Simulation summary

VPt7Ge2 (space group I4/mmm) was studied in r2SCAN, where its lattice constant a equals 3.949 Å and its lattice constant c equals 20.39 Å.

Tl8Ga (space group C2/m) was studied in PBEsol, where its lattice constant a equals 11.83 Å, its lattice constant b equals 11.55 Å, its lattice constant c equals 3.826 Å, its density equals 11.43 g/cm³, its mean distance to the nearest neighbour equals 3.236 Å and its mean distance from Ga to its 8 nearest neighbours equals 3.198 Å.

Within PBEsol, a Pd_Ni center (site 1 of 4) in Fe4CoNi11 (space group P4/mmm) (4.55% Pd) is found to have a lattice constant a of 3.501 Å, a lattice constant c of 14.06 Å, a mean distance from the doped site to its 12 nearest neighbours of 2.516 Å and a change in volume per atom of 1.609 %.

ZrNiSi (space group Imm2) was studied in r2SCAN, where its lattice constant a equals 3.933 Å, its lattice constant b equals 6.657 Å and its lattice constant c equals 6.872 Å.

Within r2SCAN, an Al_Zn center in MgAuZn2 (space group I4/mmm) (1 in 16) is found to have a lattice constant a of 4.063 Å, a lattice constant c of 7.623 Å, a mean distance from the doped site to its 12 nearest neighbours of 2.821 Å and a change in volume per atom of 0.429 %.

A Pb_In center in ordered In0.25Ga0.25Al0.5P (space group Amm2) (1 in 4) was studied in r2SCAN, where its lattice constant a equals 3.948 Å, its lattice constant b equals 7.955 Å, its lattice constant c equals 11.19 Å, its mean distance from the doped site to its 4 nearest neighbours equals 2.651 Å and its change in volume per atom equals 1.204 %.

Within r2SCAN, ordered MgIn4.5Ga0.5 (space group P4/mmm) is found to have a lattice constant a of 4.550 Å and a lattice constant c of 14.05 Å.

A Pd_Ni center in CoNi2CuAl4 (space group R-3m) (1 in 8) was studied in r2SCAN, where its lattice constant a equals 4.078 Å, its lattice constant c equals 20.07 Å, its mean distance from the doped site to its 14 nearest neighbours equals 2.699 Å and its change in volume per atom equals 1.427 %.

Within r2SCAN, Sb substituting for Pb (next to 1 S and 5 Te) in Pb6STe5 (space group P-1) (1 in 12) is found to have a lattice constant a of 4.561 Å, a lattice constant b of 7.894 Å, a lattice constant c of 12.05 Å, a mean distance from the doped site to its 6 nearest neighbours of 3.126 Å and a change in volume per atom of 0.421 %.

Within r2SCAN, AgCdAlTe3 (space group Cm) is found to have a lattice constant a of 14.91 Å, a lattice constant b of 4.452 Å and a lattice constant c of 6.473 Å.

HfNbMn2 (space group P4/mmm) was studied in r2SCAN, where its lattice constant a equals 3.095 Å and its lattice constant c equals 6.217 Å.

Within r2SCAN, CaPtAl (space group P4/nmm) is found to have a lattice constant a of 4.242 Å and a lattice constant c of 7.011 Å.

Within r²SCAN+D3(BJ), a P_S center (site 2 of 2) in Ga3Se2S (space group P3m1) (1 in 6) is found to have a lattice constant a of 3.714 Å, a lattice constant c of 23.43 Å, a mean distance from the doped site to its 3 nearest neighbours of 2.323 Å and a change in volume per atom of -0.706 %.

A Sc_Ta center (next to 12 Co and 4 Ta) in TiTa3Co8 (space group P-4m2) (1 in 6) was studied in r2SCAN, where its lattice constant a equals 4.771 Å, its lattice constant c equals 6.739 Å, its mean distance from the doped site to its 16 nearest neighbours equals 2.850 Å and its change in volume per atom equals 0.532 %.

Zr5Ga3 (space group I4/mcm) was studied in r2SCAN, where its lattice constant a equals 10.88 Å, its lattice constant c equals 5.396 Å, its density equals 6.916 g/cm³, its mean distance to the nearest neighbour equals 2.812 Å and its shortest distance between two atoms equals 2.698 Å.

Within r2SCAN, an Y_La center in LaZnAl (space group P4/nmm) (12.5% Y) is found to have a lattice constant a of 4.311 Å, a lattice constant c of 7.482 Å, a mean distance from the doped site to its 9 nearest neighbours of 3.167 Å and a change in volume per atom of -1.468 %.

Within r²SCAN+rVV10, a Ru_Hf center in 1T-HfS2 (1 in 9) is found to have a lattice constant a of 3.594 Å, a lattice constant c of 5.861 Å, a mean distance from the doped site to its 6 nearest neighbours of 2.438 Å and a change in volume per atom of -2.304 %.

Within r2SCAN, a Cd_Mg center in MgIn2Po4 (space group I-4) (1 in 5) is found to have a lattice constant a of 6.487 Å, a lattice constant c of 12.93 Å, a mean distance from the doped site to its 4 nearest neighbours of 2.938 Å and a change in volume per atom of 0.098 %.

Within PBEsol, EuAu2Ge2 (space group I4/mmm) is found to have a lattice constant a of 4.419 Å and a lattice constant c of 10.34 Å. In the lab, it shows a = 4.473, c = 10.34 Å (single crystal, single-crystal X-ray diffraction).

Within r2SCAN, Zr3O (space group P6322) is found to have a lattice constant a of 5.651 Å and a lattice constant c of 5.196 Å. In experiments on Zr3O (P6322), a = 5.617, c = 5.185 Å (powder, doped, neutron diffraction).

Within r2SCAN, Hf substituting for La in MgLa2Zn (space group P4/mmm) (1 in 16) is found to have a lattice constant a of 3.788 Å, a lattice constant c of 7.825 Å, a mean distance from the doped site to its 13 nearest neighbours of 3.348 Å and a change in volume per atom of -2.662 %.

A F_O center (site 2 of 3) in BaO6Cl2 (space group Fdd2) (1 in 24) was studied in HSE06, where its lattice constant a equals 11.95 Å, its lattice constant b equals 13.36 Å, its lattice constant c equals 7.998 Å, its mean distance from the doped site to its nearest neighbour equals 2.470 Å and its change in volume per atom equals 2.179 %.

Within r2SCAN, CaPd4Ge2 (space group P42/mnm) is found to have a lattice constant a of 7.917 Å and a lattice constant c of 3.838 Å.

Within r2SCAN, La3AgSiSe7 (space group P63) is found to have a lattice constant a of 10.90 Å and a lattice constant c of 6.100 Å. Experiment gives it a = 10.817, c = 6.064 Å (hexagonal).

Within r2SCAN, a Sn_In center in MgZr2In (space group P4/mmm) (1 in 8) is found to have a lattice constant a of 4.415 Å, a lattice constant c of 4.480 Å, a mean distance from the doped site to its 12 nearest neighbours of 3.136 Å and a change in volume per atom of -0.001 %.

Ni5Al2Ge (space group C2/m) was studied in r2SCAN, where its lattice constant a equals 5.247 Å, its lattice constant b equals 5.248 Å and its lattice constant c equals 7.140 Å.

Within r2SCAN, Si substituting for Ga (site 3 of 8) in Ga4As3Sb (space group Cm) (1 in 24) is found to have a lattice constant a of 7.112 Å, a lattice constant b of 4.107 Å, a lattice constant c of 26.73 Å, a mean distance from the doped site to its 4 nearest neighbours of 2.419 Å and a change in volume per atom of 0.161 %.

Within r2SCAN, an Al_Zn center (next to 2 Ni and 7 Zn) in NiZn6 (space group Cmcm) (1 in 24) is found to have a lattice constant a of 7.256 Å, a lattice constant b of 6.341 Å, a lattice constant c of 8.433 Å, a mean distance from the doped site to its 9 nearest neighbours of 2.705 Å and a change in volume per atom of -0.006 %.

Within r2SCAN, ordered Hf0.5Ti0.5Te2 (space group Imma) is found to have a lattice constant a of 7.947 Å, a lattice constant b of 8.098 Å and a lattice constant c of 11.30 Å.

CoSe (space group P-3m1) was studied in r²SCAN+rVV10, where its lattice constant a equals 3.684 Å and its lattice constant c equals 6.136 Å.

A Cd_Ti center in TiPd2 (space group I4/mmm) (11.1% Cd) was studied in r2SCAN, where its lattice constant a equals 3.245 Å, its lattice constant c equals 8.748 Å, its mean distance from the doped site to its 14 nearest neighbours equals 2.922 Å and its change in volume per atom equals 0.871 %.

An In_Po center in Cs2PoBr6 (space group Fm-3m) (1 in 4) was studied in r2SCAN, where its lattice constant a equals 11.09 Å, its mean distance from the doped site to its 6 nearest neighbours equals 2.689 Å and its change in volume per atom equals -1.760 %.